When Ni3Mo in Pmmm, no. 47 is calculated with GGA-PBEsol, the bulk modulus B0 is 249 GPa.

We ran AM05 on BiHgLiF6 in P3, no. 143 (remark: doubtful: it includes the strain energy of another functional's geometry) and found that its ΔEf is -2.11 eV/atom.

We ran r²SCAN on chalcopyrite GaCuSe2 in I-42d, no. 122 (at 4 GPa) and found that its average volume per atom is 20.7 Å^3/atom. Experimentally, GaCuSe2 (I-42d) at ambient pressure has a volume of 21.76 Å³/atom (293 K, diffraction).

We ran r²SCAN on SnNiSc in F-43m, no. 216 and found that its electronic density of states near the Fermi level (within about 0.2 eV) is 0.983 states/eV per atom, its mean magnitude of the group velocity on the Fermi surface is 3.123 10⁵ m/s, its isotropic shear modulus μ (Hill approximation) is 47.33 GPa, its Young's modulus (Voigt–Reuss–Hill average) is 123.2 GPa, its c11 is 187.9 GPa and its c12 is 61.41 GPa.

We ran GGA-PBEsol on Cd3S2Se in Immm and found that its bulk modulus B0 is 80 GPa.

When WYN3 in R3c, no. 161 (-3% uniaxial strain along [11-20], other dimensions held) is calculated with GGA-PBEsol, the theoretical smallest direct gap is 1.479 eV.

We ran BEEF-vdW on Cu2AgPS4 in Pmn21, no. 31 (+2.4% uniaxial strain along [010]) and found that its average volume per atom is 19.6 Å^3/atom.

We ran r²SCAN on Hf3MgC4 in Pm-3m, no. 221 (remark: without LO-TO splitting) and found that its highest optical phonon frequency at Γ is 561 cm^-1.

When Sr2BaTe3 in P-3m1, no. 164 is calculated with r2SCAN-L, the average volume per atom is 39.3 Å^3/atom.

We ran r²SCAN on PbAg2BeO4 in I-4, no. 82 and found that its ρ_calc is 7.638 g/cm³, its ⟨dNN⟩ is 1.881 angstrom, its unit-cell edge length a is 5.126 angstrom, its lattice parameter c is 8.206 angstrom and its average Pb-site bond length (4 nearest neighbors) is 2.087 angstrom.

When SnPb3STe3 in R3m, no. 160 (-2% uniaxial strain along [0001]) is calculated with PET-OMAD-S (machine-learned potential), the softest optical mode frequency at q = 0 (negative if unstable) is 35.14 cm^-1.

We ran vdW-DF3-opt2 on Bi2Pb3Ca2O2 in P-4m2, no. 115 and found that its average volume per atom is 26.0 Å^3/atom.